Computed values

| formula | symmetry | case | experiment | method | remark | result |
|---|---|---|---|---|---|---|
| Ga2Ca4N | I41/amd, no. 141 | - | - | PET-OMAD-S (machine-learned potential) | - | ΔH_f -0.7 eV/atom |
| Hg2ZnSe3 | P3m1 | - | - | DFT (PBEsol) | - | volume per atom 27 Å^3/atom |
| CoNb3Hf3Sb2 | P-62m, no. 189 | - | - | DFT (PBEsol) | - | ΔH_f -0.3 eV/atom |
| ZnZr2Si | Amm2, no. 38 | neutral zirconium vacancy (next to 4 Si and 3 Zn), 28-atom cell | - | HISS | - | mean density of states in a window of roughly ±0.4 eV centred on E_F 0.478 states/eV per atom |
| MoPb2O5 | C2/m, no. 12 | - | band gap = 4.25 eV (single crystal, optical absorption edge) | r²SCAN+rVV10 | - | theoretical largest gap near E_F 3.356 eV; theoretical energy of the lowest unoccupied state relative to the highest occupied state 3.356 eV |
| ZnPt2MgSr | I-4m2, no. 119 | (100)-oriented surface, 8.3 Å film | - | r2SCAN meta-GGA | - | E_surf 1.1 J m⁻² |
| ordered Ba2.5Ca0.5Mg2 | P4/mmm, no. 123 | (101)-oriented surface, 12.6 Å film | - | DFT-LDA | - | theoretical energy gap 0.0 eV |
| NaSe2 | I-42d, no. 122 | sulfur replacing selenium (4-fold site), 1 in 32 | - | vdW-DF3-opt2 | - | theoretical largest gap near E_F 1.209 eV; theoretical energy of the lowest unoccupied state relative to the highest occupied state 1.209 eV |
| Ni2AgCu5 | Pmm2 | (110) surface, 8.3 Å film | - | GAM | - | work function φ 4.6 eV |
| MgBa2F6 | P-3m1, no. 164 | (10-10)-oriented surface, 14.9 Å film | - | r2SCAN meta-GGA | - | E_surf 0.7 J m⁻² |
| NiCo3O8 | R-3m, no. 166 | neutral nickel on the cobalt site, 24-atom cell, from the pure elements | - | r2SCAN meta-GGA | doubtful: it includes the strain energy of another functional's geometry | defect formation energy 0.1 eV |
| Ga2Ru4Sc3Hf3 | I4/mmm, no. 139 | - | - | r2SCAN meta-GGA | - | ΔH_f -0.7 eV/atom |
| Mo3V2Nb4 | P-3m1, no. 164 | (10-10)-oriented surface, 7.8 Å film | - | HISS | - | theoretical energy gap 0.0 eV |
| IrHfCa | P4/nmm, no. 129 | (100)-oriented surface, 11.2 Å film | - | HSE06 hybrid DFT | - | theoretical energy gap 0.0 eV |
| NiPt3Fe2 | P4/mmm, no. 123 | (110)-oriented surface, 3.8 Å film | - | DFT (PBEsol) | - | net magnetization 1.4 μB/atom |
| InGa3Se3S | R3m | neutral Ga-on-Se antisite (site 1 of 3), 32-atom cell, from the pure elements | - | r²SCAN+rVV10 | - | defect formation energy 3.2 eV |
| Y8P3Se4S | R-3m, no. 166 | neutral native selenium interstitial, 32-atom cell, from the pure elements | - | optB88-vdW | doubtful: it includes the strain energy of another functional's geometry | defect formation energy 2.5 eV |
| Bi2CdK4 | R-3m, no. 166 | - | - | DFT (PBEsol) | - | ΔH_f -0.3 eV/atom |
| Hf2TiS2Se4 | C2/m | sheet, 1 layer | - | rVV10 | - | EA 5.5 eV |
| spinel Mg2GeO4 | - | carbon replacing oxygen, 1 in 32 | - | HSE06 hybrid DFT | doubtful: two programs disagree under PBEsol | largest local spin magnetic moment μ_spin 1.079 μ_B |
| HfSn2SiO8 | Immm | - | - | HSE06 hybrid DFT | - | reciprocal of the direction-averaged inverse hole effective mass 1.600 m_e |
| GaCu2Y2 | Immm, no. 71 | (100)-oriented surface, 8.2 Å film | - | PET-OMAD-S (machine-learned potential) | - | E_surf 1.3 J m⁻² |
| Ba4Ca5 | I4/mmm | neutral Ca vacancy (next to 6 Ba and 6 Ca), 27-atom cell, Ca-rich | - | PET-OMAD-S (machine-learned potential) | - | defect formation energy 0.8 eV |
| In2CuPd3 | P4/mmm, no. 123 | (110)-oriented surface, 6.9 Å film | - | HSE06 hybrid DFT | doubtful | mean density of states in a window of roughly ±0.2 eV centred on E_F 0.207 states/eV per atom |